Calculated properties

Ba2RuFeO6 (Fm-3m), -1.5% uniaxial strain along [111] / r²SCAN / net magnetic moment μ: 0.80 μB/atom
TiMoCo (P3m1) / mBEEF / net magnetic moment μ: 0.56 μB/atom
C4H10Br2CuN10 (P-1, no. 2), at 2 GPa / r2SCAN+rVV10 / net magnetic moment μ: 0.04 μB/atom
MnAl (Pm-3m, no. 221), +0.75% [111] uniaxial strain / PBEsol+SOC / net magnetic moment μ: 0.93 μB/atom
CaMnO2 (P4/mmm, no. 123), 90° spin spiral / HSE06 / net magnetic moment μ: 0.00 μB/atom
RuVCoGa (F-43m, no. 216), keeping the RuFeCoGa lattice / PBEsol / net magnetic moment μ: 0.24 μB/atom; vs measured: unstrained RuVCoGa (alloy, Pm-3m): saturation moment per atom = 0.21 μB (5 K, VSM magnetisation isotherm up to 40 kOe)
RuNi2Pt2Pd (P4/mmm, no. 123), biaxially strained by -1% in the (001) plane / HSE06 / net magnetic moment μ: 0.54 μB/atom
VCo3Se6 (R-3, no. 148) / HSE06 / net magnetic moment μ: 0.20 μB/atom
Ni2RuTaO6 (R3) / OFR2 / net magnetic moment μ: 0.10 μB/atom
TiFe6Ge4Si2 (P6/mmm, no. 191), -1.5% [1-100] uniaxial strain / PBEsol (remark: doubtful) / net magnetic moment μ: 0.00 μB/atom
MnSbS2Br (C2/m, no. 12), biaxially strained by -3% in the (001) plane / r2SCAN+rVV10 / net magnetic moment μ: 1.00 μB/atom
Fe3Sn (P63/mmc) / r²SCAN / net magnetic moment μ: 1.89 μB/atom; vs measured: net moment = 1.7 μB/atom (at 2 K, by SQUID magnetometry, on a single crystal)
Fe3Ir8 (C2/m, no. 12), +3.38% [001]/[010] shear strain / PBEsol / net magnetic moment μ: 0.64 μB/atom
VMnIrRh (Pmmm, no. 47), biaxially strained by +3% in the (001) plane / r²SCAN (remark: doubtful) / net magnetic moment μ: 0.53 μB/atom
Sr2LuFeO6 (Fm-3m, no. 225) / vdW-DF2 / net magnetic moment μ: 0.30 μB/atom
Mn2PdNiSb2 (R3m, no. 160) / r²SCAN / net magnetic moment μ: 1.37 μB/atom